DFT results

Task: estimate the PBEsol+DMFT result for AgCuNiSn (Pmmm).
Answer: computed band gap 0.00 eV

Task: estimate the PBEsol result for Sc2HfIn (P4/mmm).
Answer: N(E) within ~0.2 eV of EF 0.946 states/eV per atom, avg. Fermi velocity vF 3.151 10⁵ m/s, Voigt–Reuss–Hill shear modulus 47.07 GPa, E_VRH 118.2 GPa, elastic constant C11 141.8 GPa and elastic constant C12 29.95 GPa

Q: What does PBEsol+SOC give for VZnGa (P63/mmc) (at 3 GPa)?
A: The net spin moment is 0.33 Bohr magnetons per atom.

Q: What does PBEsol give for Sb2Te3 (I41md)?
A: The E_form is 0.11 eV atom⁻¹.
When Sb2Te3 (rhombohedral, R-3m) is measured, the formation enthalpy is -56.5 kJ/mol (298 K).

Q: What does MACE-MPA-0 (machine-learned potential) give for Hf2MnNi2 (Immm)?
A: The V/N is 15.7 Å^3/atom.

Task: estimate the optB88-vdW result for NbS (P-6m2) ((0001) plane strained biaxially by +0.75%).
Answer: V/N 16.1 Å^3/atom
As measured, unstrained NbS (P-6m2) has a volume of 15.55 Å³/atom (diffraction).

Q: What does r²SCAN give for Cd5Mg2S6Se (R3m)?
A: The crystallographic density Dx is 4.166 g/cm^3, the nearest-neighbor distance averaged over all atoms is 2.511 Å, the a is 4.144 Å, the c-axis length is 70.93 Å and the average distance from the Mg site to its 4 nearest neighbors is 2.500 Å.

Task: estimate the PBEsol result for Ta4V5 (P-3m1).
Answer: N(E) within ~0.2 eV of EF 1.621 states/eV per atom, Voigt–Reuss–Hill shear modulus 48.47 GPa, E_VRH 134.5 GPa, elastic constant C11 258.1 GPa, elastic constant C12 169.1 GPa and elastic constant C13 172.6 GPa

Q: What does r2SCAN+D3(BJ)-ATM give for Hf2Pd3Au4 (C2/m) (uniaxial strain ε = +0.8% along [010])?
A: The computed band gap is 0.00 eV.

Q: What does PBEsol+DMFT give for Mn5Fe2Ni7 (P4/mmm)?
A: The largest long-lived d-shell local moment in the paramagnetic state is 3.555 μB and the largest equal-time local magnetic moment of any d shell is 3.704 μB.

Task: estimate the LDA result for NbO2 (Pbca).
Answer: N(E) within ~0.4 eV of EF 0.544 states/eV per atom

Task: estimate the SevenNet-l3i5 (machine-learned potential) result for stannite Cu2CdSnSe4 (uniaxial strain ε = -3% along [100]).
Answer: V/N 25.2 Å^3/atom
Experimentally, unstrained Cu2CdSnSe4 (I-42m) has a volume of 24.26 Å³/atom (diffraction).

Task: estimate the PBEsol result for B19 MoPt (uniaxial strain ε = -0.5% along [100]).
Answer: V/N 14.8 Å^3/atom

Task: estimate the r²SCAN result for MnNbO3 (R-3).
Answer: N(E) within ~0.2 eV of EF 0.267 states/eV per atom, spin polarization near EF -99.54 % and largest local magnetic moment (spin contribution) 4.372 μB

Q: What does PBEsol give for KOsAlH6 (P312)?
A: The E_form is -0.26 eV atom⁻¹.

Q: What does MS2 give for TaPt7 (Fm-3m) (same cell size and shape as TaIr7)?
A: The N(E) within ~0.2 eV of EF is 0.883 states/eV per atom.

Task: estimate the AM05 result for Y3Zn2Ga (P-3m1) (+2.4% (0001) biaxial strain, out-of-plane dimension fixed).
Answer: N(E) within ~0.2 eV of EF 0.905 states/eV per atom

Q: What does MACE-MPA-0 (machine-learned potential) give for A15 V3Ir (Pm-3n)?
A: The E_form is -0.49 eV atom⁻¹.

Q: What does HSE06 give for In4Ga2N3As3 (P3m1) ((0001) plane strained biaxially by +0.75%)?
A: The N(E) within ~0.4 eV of EF is 0.084 states/eV per atom.

Task: estimate the PBEsol+SOC result for Sc4FeCo (P4/mmm).
Answer: net spin moment 0.10 Bohr magnetons per atom

Task: estimate the CHGNet 0.3.0+D3(BJ) (machine-learned potential) result for ordered Fe2Si1.5Ge1.5 (C222) (uniaxial strain ε = -0.75% along [001]).
Answer: total energy per atom referenced to zero strain 0.261 meV atom⁻¹ and uniaxial stress σ (positive in tension) -0.980 GPa

Q: What does r²SCAN give for LiBrF6 (R-3m) (remark: doubtful)?
A: The me* is 2.57 m0.

Task: estimate the MS-PBEl result for RhAg2Cu3 (P3m1) (remark: doubtful: it includes the strain energy of another functional's geometry).
Answer: E_form 0.15 eV atom⁻¹

Task: estimate the SevenNet-l3i5 (machine-learned potential) result for Cd7ZnS7Se (R3m).
Answer: Voigt–Reuss–Hill shear modulus 15.76 GPa, E_VRH 43.05 GPa, elastic constant C11 78.45 GPa, elastic constant C12 42.57 GPa, elastic constant C13 38.49 GPa and elastic constant C33 86.26 GPa

Q: What does MACE-MPA-0 (machine-learned potential) give for ZrGeO4 (Cm)?
A: The lowest optical-branch frequency at the BZ center (negative for an imaginary mode) is -64.27 cm⁻¹.

Q: What does LDA give for MoPd2Cu (I4/mmm)?
A: The N(E) within ~0.2 eV of EF is 0.813 states/eV per atom and the avg. Fermi velocity vF is 2.920 10⁵ m/s.

Task: estimate the PET-OMat-S (machine-learned potential) result for ordered Ga0.5Al0.5Bi (Pmm2) ((001) plane strained biaxially by -3%).
Answer: total energy per atom referenced to zero strain 11.09 meV atom⁻¹ and mean in-plane stress (negative in compression) -1.829 GPa

Task: estimate the PET-OMat-S (machine-learned potential) result for CrSb2 (Pnn2) (+2% uniaxial strain along [100], other dimensions held).
Answer: total energy per atom referenced to zero strain 2.784 meV atom⁻¹ and uniaxial stress σ (positive in tension) 1.864 GPa

Task: estimate the r²SCAN result for Hf2AlSi2 (Immm).
Answer: a 3.839 Å, unit-cell parameter b 5.558 Å, c-axis length 7.751 Å, crystallographic density Dx 8.837 g/cm^3 and nearest-neighbor distance averaged over all atoms 2.552 Å

Q: What does r2SCAN+rVV10 give for Pb2Bi2Se5 (P-3m1) (same cell size and shape as Pb2Bi2S5)?
A: The computed band gap is 0.00 eV.

Task: estimate the TASK result for Na2ZnSiSe4 (I-4) (at 2 GPa).
Answer: computed smallest direct gap 4.209 eV

Task: estimate the r2SCAN+D3(BJ) result for C14H14N4O4 (P-1).
Answer: a 4.635 Å, unit-cell parameter b 8.604 Å, c-axis length 8.862 Å, crystallographic density Dx 1.524 g/cm^3, nearest-neighbor distance averaged over all atoms 1.135 Å and d_min(N–first shell) 1.253 Å